First-principles data

Calculations on orthorhombic BaBiClO2 (Cmcm, no. 63) with HSE03 yield a computed energy gap of 4.2 eV. Experimentally, BaBiClO2 (Cmcm) has a band gap of 3.71 eV (powder, UV-vis diffuse reflectance).

With WC, we obtain for TiSi2-type Ge2Ti (remark: doubtful: it includes the strain energy of another functional's geometry) a ΔH_f of -0.5 eV per atom.

With hybrid DFT (HSE06), we obtain for the (11-20) face of trigonal As2In3P (P3m1, no. 156) (4.3 Å film) a computed energy gap of 2.3 eV. In the lab, bulk As2In3P (alloy, F-43m) shows a band gap of 0.7 eV (0 K, transmission edge and photoluminescence).

With MACE-MPA-0 (machine-learned potential), we obtain for tetragonal As2CdHfO8 (I-4m2, no. 119) a ΔH_f of -1.9 eV per atom.

With DFT (LDA), we obtain for rhombohedral Ga2InO6Sc (R3, no. 146) (remark: doubtful: it includes the strain energy of another functional's geometry) a mixing energy relative to InGa3O6 and InSc3O6 in the R3 structure of 8.516 meV atom⁻¹.

With DFT (PBEsol), we obtain for a neutral vacancy on the Al sublattice (VAl) (site 1 of 2) in rhombohedral Al2GaO6Sc (R3, no. 146) (40-atom cell) an average displacement of first-nearest-neighbor atoms away from the defect site of 0.211 Å and a greatest distance moved by any host atom of 0.244 Å.

With DFT (PBEsol), we obtain for the (10-10) face of wurtzite CdSe (14.9 Å film) an ionization potential of 5.7 eV. In the lab, CdSe (P63mc) shows an ionisation energy of 6.62 eV (photoemission).

Calculations on the (110) face of tetragonal C2HfTa (P4/mmm, no. 123) (6.8 Å film) with DFT (PBEsol) yield an E_surf of 1.8 J/m2.

With DFT (PBE), we obtain for Cl substituting for Br in Cs2SnBr2I4 (I4/mmm) (1 in 8) a lattice constant a of 8.370 Å, a c of 11.75 Å, a mean separation between the doped site and its nearest neighbour (NN) of 2.505 Å and a relative change in mean atomic volume of -0.353 %.

Calculations on the (100) face of monoclinic Mg5O7Zn2 (C2/m, no. 12) (9.4 Å film) with rigid-ion Morse (force field) yield an E_surf of 1.5 J/m2.

Calculations on the (100) face of tetragonal AsLiMn (P4/nmm, no. 129) (5.7 Å film) with DFT (r2SCAN) (remark: not the ground state; doubtful: it includes the strain energy of another functional's geometry) yield an E_surf of 0.6 J/m2.

With PW91, we obtain for the (100) face of tetragonal AlB2N3 (I-4m2, no. 119) (6.8 Å film) a computed smallest valence-to-conduction band gap at the same k-point of 1.366 eV.

Calculations on the (101) face of tetragonal BFe2 (I4/mcm, no. 140) (8.0 Å film) with DFT (PBEsol) yield an electron work function of 4.4 eV. Experimentally, BFe2 (I4/mcm) has a work function of 3.3 eV.

Calculations on a nanosheet of 4H-S2Sn (5 layers) with PBE+D3 (remark: doubtful) yield an EA of 5.5 eV. Experimentally, S2Sn (P-3m1) has an electron affinity of 4.2 eV.

With DFT (r2SCAN), we obtain for tetragonal GeZn3 (I4/mmm, no. 139) an electronic density of states near the Fermi level (within about 0.2 eV) of 0.305 states/eV per atom and a mean magnitude of the group velocity on the Fermi surface of 13.39 10⁵ m/s.

With DFT (PBEsol), we obtain for a neutral vacancy on the O sublattice (VO) (3-fold site) in tetragonal ordered Sn0.5Si0.5O2 (P-421m, no. 113) (24-atom cell) an average displacement of first-nearest-neighbor atoms away from the defect site of -0.031 Å and a greatest distance moved by any host atom of 0.590 Å.

With PET-MAD-S 1.6 (machine-learned potential), we obtain for tetragonal InKTe2 (I4/mcm, no. 140) a ΔH_f of -0.9 eV per atom.

With DFT (PBE), we obtain for the (100) face of orthorhombic ordered Ta0.5Nb0.5As0.5P0.5 (Imm2, no. 44) (8.4 Å film) (remark: doubtful: it includes the strain energy of another functional's geometry) an E_surf of 2.4 J/m2.

With DFT (r2SCAN), we obtain for orthorhombic B2K3NbO12Ta2 (Amm2, no. 38) (remark: doubtful) a hole effective mass m_h* harmonically averaged over directions of 3.058 mₑ.

Calculations on the (100) surface of La4N3H3 (P2/m) (12.0 Å film) with DFT (PBE) yield an EA of 2.2 eV.

With r2SCAN+D3(BJ), we obtain for a substitutional B impurity at the Si site (BSi) (site 2 of 2) in 4H-CSi (P63mc, no. 186) (1 in 16) (remark: doubtful: it includes the strain energy of another functional's geometry) a substitutional energy of 2.7 eV.

With HSE06@PBE, we obtain for cubic ordered Mg0.5Cd0.5In2O4 (F-43m, no. 216) a computed energy gap of 2.7 eV.

With rigid-ion Morse (force field), we obtain for rhombohedral Al6Ca3O13Sr (R3m, no. 160) a volume of 15 A^3/atom.

With DFT (PBEsol), we obtain for tetragonal C2La (I4/mmm, no. 139) a ΔH_f of -0.1 eV per atom. As measured, it has a formation enthalpy of -17 kcal/mol (298 K).